DFT results

Zn2SSe (P3m1)
functional: PBEsol
mean atomic volume: 20.7 Å3/atom

hexagonal CdLuGe (P6_3mc)
functional: r2SCAN
mean atomic volume: 21.1 Å3/atom

trigonal ZrGeCl6 (P-31m)
functional: rev-vdW-DF2
mean atomic volume: 28.2 Å3/atom

PdSe (P63/mmc), -1% uniaxial strain along [0001]
functional: PBEsol
mean atomic volume: 18.1 Å3/atom
measured: unstrained PdSe (P42/mbc): volume 19.50 Å³/atom (153 K, diffraction)